| crystal | space group | system | experiment | theory | volume [Å³/atom] |
|---|---|---|---|---|---|
| HfZr3O8 | P1 | +3% uniaxial strain along [001] | - | MACE-MPA-0+D3(BJ) (machine-learned potential) | 12.1 |
| Pt3Cs2S2Se2 | #42 | - | - | PBE | 30.5 |
| Sn3SSe2 | P-3m1 | - | - | LDA | 24.8 |
| zinc blende aluminum monophosphide | #216 | - | - | LDA | 20.1 |
| TiHf2GeO8 | #3 | +1.5% uniaxial strain along [001] | - | r2SCAN | 12.4 |
| InBi | P63mc | - | InBi (P4/nmm): volume = 29.88 Å³/atom (diffraction) | PBE | 40.1 |
| silver fluosilicate | #225 | - | - | PBEsol+D3 | 12.0 |
| ordered Mg0.5Cd0.5S | #160 | +1% biaxial strain in the (0001) plane | - | PET-OMat-S (machine-learned potential) | 24.9 |
| trigonal tellurium | - | at 6 GPa | Te (P3221) at ambient pressure: volume = 33.77 Å³/atom (diffraction) | PBE+D3(BJ) | 28.4 |
| orthorhombic TiNiSi | Pnma | +2% biaxial strain in the (001) plane | unstrained TiNiSi (Pnma): volume = 13.19 Å³/atom (diffraction) | PET-OMAD-S (machine-learned potential) | 13.1 |
| GaAlN2 | R3m | R3m order with 25% unlike pairs | - | PBEsol | 10.9 |
| A15 niobium-three-tin | #223 | at 3 GPa | Nb3Sn (Pm-3n) at ambient pressure: volume = 18.42 Å³/atom (diffraction) | PBEsol | 17.9 |
| Zn6SeS2Te3 | P31m | - | - | PBE+rVV10L | 24.9 |
| Mn2MgSe3 | #63 | +1.5% biaxial strain in the (001) plane | - | PET-OMat-S (machine-learned potential) | 21.0 |
| SnSeS | #1 | +1% biaxial strain in the (001) plane | - | LDA | 23.2 |
| PbGe2Te3 | #164 | -0.5% biaxial strain in the (0001) plane | - | PBEsol | 28.1 |
| BaPbTi2O6 | P4mm | - | - | PBE | 13.5 |
| wurtzite magnesium telluride | #186 | -1% biaxial strain in the (0001) plane | unstrained MgTe (P63mc): volume = 33.00 Å³/atom (diffraction) | PET-OMat-S (machine-learned potential) | 34.1 |
| W6RhPt | P4/mmm | -1% biaxial strain in the (001) plane | - | r2SCAN | 15.5 |
| Ba3SrO4 | Pm-3m | - | - | PBE | 20.9 |
| rhombohedral lanthanum aluminium oxide | - | +2.25% uniaxial strain along [11-20] | unstrained LaAlO3 (R-3c): volume = 11.05 Å³/atom (diffraction) | PBEsol | 10.9 |
| ScInN2 | P4/mmm | - | - | r2SCAN | 12.1 |
| aluminium | - | at 4 GPa | Al (Fm-3m) at ambient pressure: volume = 16.41 Å³/atom (diffraction) | EAM (force field) | 15.7 |
| Sn2PtS4Se2 | P3m1 | at 3 GPa | - | optB88-vdW | 21.5 |
| PdCo3Fe4 | #229 | - | - | PBEsol | 11.7 |
| BaTiO3 | Amm2 | - | volume = 12.87 Å³/atom (diffraction) | SevenNet-0 (machine-learned potential) | 13.6 |
| VMoCo2Si2 | P-4m2 | at 3 GPa | - | PBE | 13.5 |
| ordered MoSe1.5Te0.5 | #156 | -1.5% uniaxial strain along [11-20] | - | LDA | 20.4 |
| NbTiN2 | #74 | - | - | MACE-MPA-0 (machine-learned potential) | 10.2 |
| Ru2PtAg | P3m1 | at 4 GPa | - | r2SCAN | 14.6 |
| PdMoGe | #129 | - | - | PBEsol | 15.6 |
| ScBP2 | #164 | at 7.5 GPa | - | MACE-MPA-0 (machine-learned potential) | 14.3 |